Calculated properties

When B₁₃Ge₂ (R3̄m, No. 166) is calculated with RPBE, the volume per atom is 9.5 A^3/atom.
When SnAl₂Zr (Pmm2, No. 25) ([100] axis strained uniaxially by +2%) is calculated with revPBE+SOC, the near-Fermi-level density of states (DOS, window half-width ≈ 0.2 eV) is 0.431 states/eV per atom.
When Al₂PbS₄ (Cccm, No. 66) ((001)-plane biaxial strain: -2%) is calculated with LDA, the conduction-band effective mass is 0.46 m_0.
We ran PBE on Al₂BiLaO₆ (P4₂/mcm, No. 132) and found that its E_form is -2.68 eV atom⁻¹.
We ran PBE on InAl2P3 (Pmm2) and found that its cell parameter a is 3.991 Å, its b-axis lattice constant is 11.99 Å, its c lattice constant is 5.647 Å, its crystallographic density Dx is 3.215 g/cc, its mean nearest-neighbor separation is 2.413 Å and its d_min(Al–first shell) is 2.376 Å.
When La2YAlO6 (P3m1) is calculated with PBEsol, the lowest optical phonon frequency at Γ (imaginary shown as negative) is -202.1 cm-1, the mean high-frequency relative permittivity is 4.897, the orientationally averaged refractive index in the long-wavelength limit is 2.213 and the birefringence Δn (ne − no) is -0.050.
We ran r²SCAN on Pb₃AsPO₈ (R3m, No. 160) (under 8 GPa pressure) (remark: doubtful) and found that its harmonic mean of the directional hole effective masses is 1.431 m_0.
We ran PBEsol on NbTa₂Hf₂C₅ (R3̄m, No. 166) ((0001)-plane biaxial strain: -1%) and found that its near-Fermi-level density of states (DOS, window half-width ≈ 0.2 eV) is 0.267 states/eV per atom, its strain-induced change in total energy is 4.557 meV/atom and its average in-plane normal stress (+ tensile, − compressive) is -6.303 GPa.
In experiments on MnCO3 (R-3c), a = 4.768, c = 15.635 Å (calcite-type, crystal structure refinement from earlier work) and the density is 3.7 g/cm³ (hexagonal, 298 K). We ran PBE on calcite-type manganous carbonate (remark: not the ground state) and found that its cell parameter a is 4.805 Å, its c lattice constant is 15.79 Å, its crystallographic density Dx is 3.626 g/cc, its mean nearest-neighbor separation is 1.478 Å, its d_min(Mn–first shell) is 2.210 Å and its longest Mn bond length in the first coordination shell is 2.210 Å.
When wurtzite InSb (P63mc) (+1% biaxial strain in the (11-20) plane, other dimensions held) is calculated with revPBE+D3(BJ), the lowest optical phonon frequency at Γ (imaginary shown as negative) is 23.89 cm-1.
When WTa3O8 (Cmmm) (+1% biaxial strain in the (001) plane) is calculated with PBE, the cell parameter a is 7.120 Å, the b-axis lattice constant is 7.155 Å, the c lattice constant is 5.646 Å, the crystallographic density Dx is 9.868 g/cc, the mean nearest-neighbor separation is 2.031 Å and the d_min(Ta–first shell) is 2.038 Å.
We ran PBE on Mo₄YN₅ (P4/mmm, No. 123) ([001] axis strained uniaxially by -3%) and found that its calculated VBM–CBM gap is 0.00 eV.